orthorhombic ordered Sr0.5Ca1.5Sn [Pmc21]; DFT-r2SCAN (remark: signs depend on the cell's orientation); piezoelectric strain tensor component d15 5.7 pC/N; piezoelectric strain tensor component d24 -6.1 pC/N; piezoelectric strain tensor component d31 0.8 pC/N; piezoelectric strain tensor component d32 -4.3 pC/N; piezoelectric strain tensor component d33 4.2 pC/N
monoclinic Bi2FeO7Se2Cl3 [P21/m]; DFT-HSE06; optical dielectric constant 4.66; RI 2.16; birefringence magnitude 0.097; sub-bandgap reflectance 0.135; clamped-ion polarisability 32.7 Å³ per formula unit
orthorhombic InLuBa2Se5 [Cmc21]; r2SCAN+rVV10 and r2SCAN; C11 90.5 GPa; C12 23.2 GPa; C13 32.3 GPa; C22 56.3 GPa; C23 28.5 GPa; C33 63.4 GPa
TiOCl [Pmmn]; r2SCAN+U+rVV10; rms vibrational amplitude of Ti in the a direction at 298 K 0.081 Å; RMS atomic displacement (Ti, b axis, 298 K) 0.066 Å; u_rms of Ti along c at 298 K 0.097 Å; rms vibrational amplitude of O in the a direction at 298 K 0.088 Å; RMS atomic displacement (O, b axis, 298 K) 0.064 Å; u_rms of O along c at 298 K 0.109 Å
alpha-Eu2GeS4; DFT-HSE06; optical dielectric constant 5.13; RI 2.26; birefringence magnitude 0.042; sub-bandgap reflectance 0.150; clamped-ion polarisability 23.8 Å³ per formula unit
orthorhombic Ti2MgO4 [Imma]; r2SCAN+U; first moment of the normalized magnesium partial phonon density of states 332 1/cm; first moment of the normalized titanium partial phonon density of states 277 1/cm; first moment of the normalized oxygen partial phonon density of states 430 1/cm
orthorhombic Ga2Ru [Fddd]; DFT-r2SCAN; ⟨ωph⟩ 181 1/cm; θD (from mean phonon frequency) 347 K; largest frequency gap in the phonon band structure 0 1/cm; zero-point energy correction 33.6 meV/atom; specific heat capacity at constant volume cV (T = 298 K) 0.291 J g⁻¹ K⁻¹; vs experimental value: Debye temperature = 450 K (orthorhombic TiSi2 type, ceramic, from elastic constants, ultrasonic pulse echo)
triclinic CuSb6O16S2 [P-1]; r2SCAN+rVV10; phonon contribution to the Helmholtz free energy (T = 50 K) 72 meV/atom; phonon contribution to the Helmholtz free energy (T = 100 K) 69 meV/atom; phonon contribution to the Helmholtz free energy (T = 200 K) 57 meV/atom; phonon contribution to the Helmholtz free energy (T = 298 K) 38 meV/atom; phonon contribution to the Helmholtz free energy (T = 600 K) -57 meV/atom; phonon contribution to the Helmholtz free energy (T = 1000 K) -236 meV/atom
orthorhombic Cs2P2S6 [Immm], absolute temperature 300 K; r2SCAN+rVV10; frequency at 50% cumulative lattice thermal conductivity for 100 nm grains 35 1/cm; frequency at 90% cumulative lattice thermal conductivity for 100 nm grains 89 1/cm
VWMo2 [Fm-3m]; DFT-r2SCAN; Tc using a Morel–Anderson pseudopotential μ* of 0.10 0.00 K; Tc using a Morel–Anderson pseudopotential μ* of 0.16 0.00 K
rhombohedral MnSnB2O6 [R-3], absolute temperature 600 K; r2SCAN+U; median mean free path (MFP) of heat-conducting phonons 20 nm; median velocity of the phonons responsible for heat conduction 3.6 km/s; median τ of heat-carrying phonons 4.8 ps
LaNb4O6 [P4/mmm]; DFT-r2SCAN; formation energy from the elements -2.64 eV/atom
LiSrAs [Pnma], holes; HSE06+SOC; peak τ-scaled power factor σS²/τ at 300 K 4.1 ×10¹⁰ W/(m K² s); peak τ-scaled power factor σS²/τ at 600 K 14 ×10¹⁰ W/(m K² s); peak τ-scaled power factor σS²/τ at 900 K 27 ×10¹⁰ W/(m K² s)
LiZnPO4 [Pna21], electrons; HSE06+SOC; peak τ-scaled power factor σS²/τ at 300 K 3.0 ×10¹⁰ W/(m K² s); peak τ-scaled power factor σS²/τ at 600 K 8.4 ×10¹⁰ W/(m K² s); peak τ-scaled power factor σS²/τ at 900 K 16 ×10¹⁰ W/(m K² s)
tetragonal PtSm2BaO5 [P4/mbm], absolute temperature 300 K; DFT-r2SCAN; lattice thermal conductivity κL of an individual 100 nm crystallite along the a axis 2.4 W m⁻¹ K⁻¹; single-grain lattice thermal conductivity κl (b axis, 100 nm grain) 2.4 W m⁻¹ K⁻¹; lattice contribution to the thermal conductivity along c within one grain of size 100 nm 3.0 W m⁻¹ K⁻¹
tetragonal AlAgGeTe4 [I-4]; r2SCAN and r2SCAN+rVV10 (remark: signs depend on the cell's orientation); lattice contribution to the linear electro-optic coefficient r41 -1.67 pm/V; lattice contribution to the linear electro-optic coefficient r63 -0.49 pm/V; lattice contribution to the linear electro-optic coefficient r51 1.58 pm/V; lattice contribution to the linear electro-optic coefficient r13 0.37 pm/V